Relaxed structures from a DFT study of γ-InSe (R3m) with Sn on 3.12% of the In sites (5.3×10²⁰ cm⁻³); bulk layered crystal, periodic array of neutral dopants, site beside 3 Se and 1 In (in its layer's upper half, along z), at the undoped r2SCAN+rVV10 lattice

They can include metastable forms, forms that only their symmetry keeps from distorting, and reference structures, such as a clean host or a free molecule. Many lattices were held, and may come from another functional.

A doped cell (31 In, 32 Se and 1 Sn atoms, net moment 0.9 μB), relaxed in r2SCAN+rVV10 on the undoped crystal's lattice:
64
Lattice="-8.0384 4.641 8.4174 -8.0384 -4.641 -8.4174 0 -9.2819 8.4174" pbc="T T T"
In -8.04 -4.642 -5.65
Se -10.01 -8.143 -1.352
Se -12.058 -4.597 -1.352
Se -8.038 -11.604 -1.285
Se -6.028 -8.121 -1.285
Se -8.04 -4.642 -1.283
Se -4.019 -4.639 -1.29
Se -14.068 -1.159 -1.285
Se -10.047 -1.159 -1.285
Se -6.027 -1.161 -1.29
Se -2.011 -1.161 -1.29
In -8.051 -6.972 -0.031
In -10.063 -3.487 -0.031
In -6.028 -3.48 -0.019
In -10.042 -10.448 2.76
In -6.027 -10.443 2.772
In -8.03 -6.964 2.76
In -4.019 -6.96 2.768
In -14.069 -3.473 2.76
In -10.046 -3.473 2.76
In -6.027 -3.48 2.769
In -2.012 -3.48 2.769
In -12.058 0.003 2.772
In -8.037 -0.001 2.768
In -4.019 -0.002 2.769
Sn -12.058 -6.961 2.908
Se -8.039 -11.605 4.037
Se -6.026 -8.12 4.037
Se -8.043 -4.644 4.031
Se -4.019 -4.64 4.041
Se -14.07 -1.159 4.037
Se -10.045 -1.159 4.037
Se -6.028 -1.161 4.041
Se -2.011 -1.161 4.041
Se -9.967 -8.168 4.119
Se -12.058 -4.548 4.119
Se -12.058 -6.961 7.133
Se -8.039 -6.963 7.133
Se -4.019 -6.959 7.135
Se -10.049 -3.48 7.133
Se -6.067 -3.503 7.066
Se -8.037 -0.001 7.135
In -4.019 -2.32 8.312
In -12.058 -9.284 8.402
In -8.036 -9.283 8.398
In -4.019 -9.283 8.399
In -14.069 -5.8 8.402
In -10.046 -5.8 8.402
In -6.031 -5.785 8.386
In -2.007 -5.785 8.386
In -12.058 -2.318 8.398
In -8.026 -2.331 8.386
In -10.049 1.161 8.399
In -6.013 1.154 8.386
In -10.05 -5.802 11.189
In -6.035 -5.807 11.177
In -8.046 -2.323 11.177
Se -4.019 -6.956 12.448
Se -8.033 -0.003 12.448
Se -12.058 -6.961 12.463
Se -8.038 -6.964 12.454
Se -10.05 -3.479 12.454
Se -6.109 -3.527 12.537
In -8.041 -4.642 16.815

A doped cell (31 In, 32 Se and 1 Sn atoms, net moment 0.8 μB), relaxed in r2SCAN+rVV10 on the undoped crystal's lattice:
64
Lattice="-8.0384 4.641 8.4174 -8.0384 -4.641 -8.4174 0 -9.2819 8.4174" pbc="T T T"
In -8.038 -4.641 -5.536
Se -8.038 -11.528 -1.366
Se -14.003 -1.197 -1.366
Se -2.074 -1.197 -1.366
Se -10.048 -8.123 -1.299
Se -6.029 -8.123 -1.299
Se -12.059 -4.641 -1.299
Se -8.038 -4.641 -1.296
Se -4.018 -4.641 -1.299
Se -10.049 -1.159 -1.299
Se -6.028 -1.159 -1.299
In -8.038 -6.963 -0.028
In -10.049 -3.48 -0.028
In -6.027 -3.48 -0.028
In -10.036 -10.446 2.773
In -6.041 -10.446 2.773
In -12.058 -6.962 2.751
In -8.038 -6.959 2.76
In -4.019 -6.962 2.751
In -14.064 -3.468 2.773
In -10.046 -3.482 2.76
In -6.031 -3.482 2.76
In -2.013 -3.468 2.773
In -12.067 -0.009 2.773
In -8.038 0 2.751
In -4.01 -0.009 2.773
Se -10.051 -8.117 4.025
Se -6.025 -8.117 4.025
Se -12.055 -4.646 4.025
Se -8.038 -4.641 4.032
Se -4.021 -4.646 4.025
Se -10.042 -1.159 4.025
Se -6.034 -1.159 4.025
Se -8.038 -11.543 4.1
Se -14.016 -1.19 4.1
Se -2.061 -1.19 4.1
Se -12.064 -6.965 7.128
Se -8.038 -6.96 7.108
Se -4.013 -6.965 7.128
Se -10.047 -3.481 7.108
Se -6.03 -3.481 7.108
Se -8.038 0.007 7.128
In -12.048 -9.285 8.399
In -8.038 -9.28 8.381
In -4.029 -9.285 8.399
In -14.065 -5.791 8.399
In -10.044 -5.799 8.381
In -6.033 -5.799 8.381
In -2.012 -5.791 8.399
In -12.056 -2.322 8.381
In -8.038 -2.325 8.381
In -4.021 -2.322 8.381
In -10.056 1.153 8.399
In -6.021 1.153 8.399
In -10.048 -5.801 11.169
In -6.029 -5.801 11.169
In -8.038 -2.321 11.169
Se -12.056 -6.961 12.441
Se -8.038 -6.96 12.44
Se -4.02 -6.961 12.441
Se -10.046 -3.482 12.44
Se -6.03 -3.482 12.44
Se -8.038 -0.001 12.441
Sn -8.038 -4.641 16.703

A doped cell (31 In, 32 Se and 1 Sn atoms, net moment 1 μB), relaxed in r2SCAN+rVV10 on the undoped crystal's lattice:
64
Lattice="-8.0384 4.641 8.4174 -8.0384 -4.641 -8.4174 0 -9.2819 8.4174" pbc="T T T"
In -8.059 -4.611 -5.644
Se -9.915 -8.197 -1.488
Se -8.018 -11.628 -1.295
Se -5.986 -8.125 -1.3
Se -12.05 -4.614 -1.33
Se -8.031 -4.627 -1.307
Se -4.001 -4.642 -1.287
Se -14.057 -1.185 -1.26
Se -6.028 -1.158 -1.302
Se -1.999 -1.172 -1.285
Se -10.046 -1.141 -1.297
In -11.89 -7.006 -0.164
In -8.036 -6.978 -0.089
In -14.03 -3.504 0.018
In -10.049 -3.473 -0.045
In -6.018 -3.479 -0.032
In -10.104 -10.398 2.703
In -8.11 -6.939 2.7
In -10.037 -3.454 2.745
In -6.053 -10.428 2.763
In -4.058 -6.96 2.772
Sn -12.291 -6.851 2.768
In -14.046 -3.457 2.806
In -6.024 -3.476 2.755
In -1.998 -3.489 2.78
In -12.063 0.016 2.777
In -8.045 -0.002 2.76
In -4.024 -0.005 2.758
Se -10.2 -8.038 3.945
Se -8.099 -11.546 4.01
Se -6.11 -8.098 4.009
Se -8.042 -4.643 4.006
Se -4.024 -4.638 4.038
Se -6.032 -1.16 4.032
Se -2.016 -1.16 4.037
Se -10.05 -1.149 4.039
Se -12.012 -4.539 4.136
Se -14.084 -1.124 4.05
Se -12.049 -6.96 7.136
Se -8.038 -6.953 7.13
Se -4.029 -6.971 7.12
Se -6.006 -3.477 7.127
Se -10.009 -3.473 7.159
Se -8.013 -0.013 7.176
In -1.996 -5.789 8.333
In -12.052 -9.279 8.408
In -8.032 -9.277 8.392
In -4.014 -9.291 8.389
In -14.062 -5.801 8.395
In -10.042 -5.8 8.411
In -6.021 -5.79 8.394
In -12.035 -2.319 8.404
In -7.988 -2.335 8.444
In -10.036 1.155 8.412
In -8.03 4.629 8.406
In -10.069 -5.806 11.198
In -6.058 -5.823 11.185
In -8.048 -2.36 11.234
Se -4.022 -6.958 12.43
Se -8.061 -6.978 12.462
Se -12.089 -6.947 12.467
Se -10.098 -3.486 12.471
Se -8.016 -0.014 12.459
Se -6.128 -3.589 12.6
